DFT results

B2 HfOs, nonmagnetic calculation
functional: DFT-PBE
volume: 17.3 Å³ per atom
observed: HfOs (Pm-3m): volume = 16.99 Å³/atom (diffraction)

Na(NH3)H (Cc)
functional: DFT-r2SCAN
volume: 10.1 Å³ per atom

Na2GeRuO6 (C2/c)
functional: DFT-r2SCAN
volume: 11.9 Å³ per atom

BiScS3 (R3c)
functional: DFT-r2SCAN
volume: 24.0 Å³ per atom

KNaS (Pnma)
functional: r2SCAN+rVV10
volume: 24.5 Å³ per atom

CaBeGe (P4/nmm), nonmagnetic calculation
functional: DFT-PBE
volume: 18.8 Å³ per atom

Na2GeO3 (C2/m)
functional: DFT-r2SCAN
volume: 10.4 Å³ per atom
observed: Na2GeO3 (Cmc21): volume = 13.78 Å³/atom (diffraction)

BeH3BO4 (P1)
functional: r2SCAN+rVV10
volume: 6.5 Å³ per atom